Calculated properties

At the PET-MAD-S 1.6 (machine-learned potential) level, V5Pt (space group Cmmm) shows an E_form of -0.3 eV per atom.
According to WC, Hf2CTe (space group R-3m) has a D(E) averaged from about 0.2 eV below to about 0.2 eV above E_F of 0.335 states/eV per atom and a ⟨v_F⟩ of 3.758 10⁵ m/s.
Experiment gives Pt3Sn (Pm-3m) a volume of 16.00 Å³/atom (diffraction). At the HSE06 level, Cu3Au-type Pt3Sn shows an average volume per atom of 16 Å^3/atom.
At the r2SCAN level, SrCd2Ge2 (space group I4/mmm) shows a D(E) averaged from about 0.2 eV below to about 0.2 eV above E_F of 0.355 states/eV per atom, a direction-averaged Drude plasma frequency of 3.922 eV, an intraband plasma frequency ω_p (E ∥ ab) of 3.665 eV, a Drude ħω_p (c-axis component) of 4.392 eV, a ⟨ρλ⟩ (orientational average) of 20.28 10⁻¹⁶ Ω m² and a resistivity–mean free path product in the basal plane of 26.16 10⁻¹⁶ Ω m².
At the PBEsol level, rhodium monoboride (space group I41md) shows a resistivity–mean free path product in the basal plane of 18.09 10⁻¹⁶ Ω m² and a (ρλ)_c of 18.96 10⁻¹⁶ Ω m².
According to r2SCAN, NaLi2AlF6 (space group R-3) has an E_form of -3.4 eV per atom.
In the lab, LaCo2B2 (I4/mmm) shows a resistivity of 70 μΩ cm (polycrystal, 300 K, DC four-probe). According to r2SCAN, LaCo2B2 (space group I4/mmm) has a resistivity ρ at 300 K of 23 uOhm cm.
At the vdW-DF-C09 level, LaCu2InO4 (space group P-3m1) (remark: doubtful: the gap is so narrow that the bands may be inverted) shows an electron effective mass of 0.39 m0.
According to PET-OMat-S (machine-learned potential), ScNb2Al (space group P4/mmm) has a lowest zone-centre optic mode frequency (negative when imaginary) of 153.2 cm^-1.
According to HSE06+BSE, MgNiO2 (space group Pmmm) (-3% uniaxial strain along [001]) has a binding energy of the first direct exciton of 3.474 eV.
Measurements on FePd3 (Pm-3m) find a saturation moment per atom of 1.06 μB (Cu3Au type, 300 K). At the HSEsol level, L12 FePd3 shows a net magnetization of 1.1 μB/atom.
At the MACE-MPA-0 (machine-learned potential) level, La4Pt4SbAs3 (space group Imm2) shows an average volume per atom of 24 Å^3/atom.